Simulation summary

- Fe3NiN in Pm-3m: DFT (r2SCAN) net spin moment 1.8 μ_B/atom; vs lab value: saturation moment per atom 1.43 μB (powder)
- tetragonal Fe6AlSi (iron aluminum silicide) in P4/mmm: DFT (r2SCAN) net spin moment 1.8 μ_B/atom; vs lab value: Fe3Al0.5Si0.5 (alloy): saturation moment per atom 1.38 μB (10 K, spontaneous magnetisation, vibrating sample magnetometer)
- Pt5CdAs in P4/mmm: DFT (r2SCAN) net spin moment 0.0 μ_B/atom
- orthorhombic TlCaCl3 (thallium calcium chloride) in Cmcm: r2SCAN+rVV10 net spin moment 0.0 μ_B/atom
- orthorhombic CsDyZnSe3 (cesium dysprosium zinc selenide) in Cmcm: r2SCAN+rVV10 (remark: 4f moments left out) net spin moment 0.0 μ_B/atom
- triclinic Fe3Al2Si3 (iron aluminum silicide) in P-1: r2SCANh net spin moment 0.0 μ_B/atom
- rhombohedral Th2Fe7 in R-3m: DFT (r2SCAN) net spin moment 1.7 μ_B/atom; vs lab value: Th2Fe7 (Ce2Ni7 type, P63/mmc): saturation moment per atom 1.07 μB (0 K)
- orthorhombic WO3 (tungsten oxide) in Pnma: hybrid DFT (HSE06) net spin moment 0.0 μ_B/atom